SG4 run on BC8 Si, uniaxial strain ∥ [001]: -1.5% (remark: doubtful: differences from other cells or methods may come from unequal k-meshes, smearings or other settings) finished: min. optical phonon freq. at Γ (imag. as negative) = 130.6 cm^-1
DFT (LDA) run on pyrochlore Lu2O7Ti2 (No. 227), uniaxial strain ∥ [001]: -1% finished: theoretical band gap = 2.46 eV
hybrid DFT (HSE06) run on sodium bismuth sulfide NaBiS2 (No. 166) finished: theoretical Eg (direct) = 2.290 eV [experiment: NaBiS2 (alloy, Fm-3m): band gap 1.4 eV (nanostructure, optical absorption)]
r2SCANh+SOC run on Ge2HfO8Zr (No. 8) finished: average volume per atom = 12.1 Å³ per atom
N12 run on Al3In3NP5 (No. 156) finished: min. optical phonon freq. at Γ (imag. as negative) = 40.19 cm^-1
MN15-L run on AlB3P2As2 (P3m1) finished: mean density of states in a window of roughly ±0.2 eV centred on EF = 0.108 states/eV per atom
v2-sregTM run on sodium lithium nitride NaLi2N (No. 119) (remark: doubtful: the gap is so narrow that the bands may be inverted) finished: harmonic mean of the directional hole effective masses = 1.848 m₀
SevenNet-0 (machine-learned potential) run on rubidium potassium rhenium oxide RbK2ReO4 (No. 82), under biaxial strain of -0.8% in the (001) plane finished: strain energy per atom = 0.407 meV per atom, avg. in-plane stress (+ = tension) = -0.388 GPa
DFT (LDA) run on zinc hafnium oxide Zn6HfO8 (No. 225) finished: me* = 0.21 m₀
DFT (r2SCAN) run on CSiSnTa (No. 160) finished: crystal density = 8.145 g cm⁻³, avg. NN distance rNN = 2.090 Å, cell length a = 3.250 Å, lattice constant c = 22.72 Å, mean Ta-site bond distance (CN = 4) = 2.723 Å
TM run on Zr-Fe-Pd compound Zr4FePd (No. 123) finished: magnetic moment per atom = 0.16 μB per atom
hybrid DFT (HSE06) run on GaIn2P2Sb (No. 119), at 2 GPa finished: theoretical Eg (direct) = 0.950 eV
MACE-MPA-0 (machine-learned potential) run on AsO6PSc2 (No. 160) finished: average volume per atom = 15.1 Å³ per atom
r2SCAN-L run on Mo-Ni-Ga compound Mo2NiGa (No. 216) finished: formation energy = 0.09 eV per atom
BEEF-vdW run on O6SSiSr (No. 149) finished: formation energy = -2.02 eV per atom
DFT-PBEsol run on strontium yttrium oxide Sr3Y4O9 (No. 146) finished: static dielectric constant κ = 17.1
SOGGA run on ordered Sn0.5Ge0.5 (No. 51), at 2 GPa finished: average volume per atom = 27.3 Å³ per atom
PET-OMAD-S (machine-learned potential) run on strontium platinum hydride Sr2PtH4 (No. 139) finished: GH = 26.10 GPa, Hill Young's modulus EH = 65.44 GPa, elastic constant C11 = 90.43 GPa, elastic constant C12 = 23.60 GPa, elastic constant C13 = 19.43 GPa, elastic constant C33 = 92.79 GPa
DFT (r2SCAN) run on kesterite Cu2ZnSnSe4 (I-4), -1% uniaxial strain along [001] finished: min. optical phonon freq. at Γ (imag. as negative) = 60.32 cm^-1, average lattice thermal conductivity at 300 K = 7.031 W/(m K), κL (⊥ c, 300 K) = 6.970 W/(m K), κL along the c axis at 300 K = 7.153 W/(m K), average κL at 300 K (isotopically pure) = 7.102 W/(m K) [experiment: unstrained Cu2ZnSnSe4 (I-4): thermal conductivity 3.2 W/(m K), thermal conductivity 3.3 W/(m K) (300 K)]
PET-OMat-S (machine-learned potential) run on Heusler Co2MnSb (remark: without LO-TO splitting) finished: highest-frequency Γ mode without LO–TO splitting = 225 cm^-1
DFT (r2SCAN) run on scandium indium gallium nitride Sc2In2Ga3N7 (No. 160) finished: me* = 0.32 m₀
DFT-PBEsol run on N2OTi2 (No. 139) finished: GH = 43.84 GPa, Hill Young's modulus EH = 121.7 GPa, elastic constant C11 = 220.7 GPa, elastic constant C12 = 187.3 GPa, elastic constant C13 = 137.5 GPa
LAK run on CHf2O (No. 129), fixed Hf2CN cell finished: mean density of states in a window of roughly ±0.2 eV centred on EF = 0.348 states/eV per atom
DFT (r2SCAN) run on CGa2Hf4N (No. 164) finished: average volume per atom = 15.8 Å³ per atom
DFT (LDA) run on GeSbSe3 (R-3) finished: average volume per atom = 24.9 Å³ per atom
GFN1-xTB (tight binding) run on B4N3P (No. 8), under biaxial strain of -0.5% in the (001) plane finished: strain energy per atom = 0.779 meV per atom, avg. in-plane stress (+ = tension) = -3.410 GPa
DFT (r2SCAN) run on AsLa6P3Se2 (No. 5), under biaxial strain of +0.8% in the (100) plane finished: maximum first-shell bond length around lanthanum = 3.141 Å, perpendicular strain ε⊥ along the (100) normal = -0.722 %
DFT (r2SCAN) run on ZnCN2 (I-42d), -1% uniaxial strain along [110] finished: theoretical band gap = 3.88 eV [experiment: unstrained ZnCN2 (I-42d): band gap 4.32 eV (indirect gap)]
SCAN+rVV10 run on 1T-PdS2 (No. 164) finished: mean density of states in a window of roughly ±0.4 eV centred on EF = 0.274 states/eV per atom
DFT-PBEsol run on C6MoRuSi4 (No. 156) finished: bulk modulus K = 221 GPa
hybrid DFT (HSE06) run on nickel zirconium fluoride NiZrF6 (No. 166), fixed PdZrF6 cell finished: largest single-site spin moment (m_max) = 1.841 μ_B
MACE-MPA-0 (machine-learned potential) run on Ti-Nb-Ni-Pd compound Ti6Nb3Ni2Pd (No. 65) finished: GH = 26.85 GPa, Hill Young's modulus EH = 75.61 GPa, maximum phonon frequency at Γ (simulation cell) = 238.9 cm^-1, energy relative to the composition-weighted average of Ti2NbPd and Ti2NbNi in their P4/mmm forms = 6.679 meV per atom, ν_VRH = 0.408, polycrystalline longitudinal elastic wave velocity vl = 5.025 km/s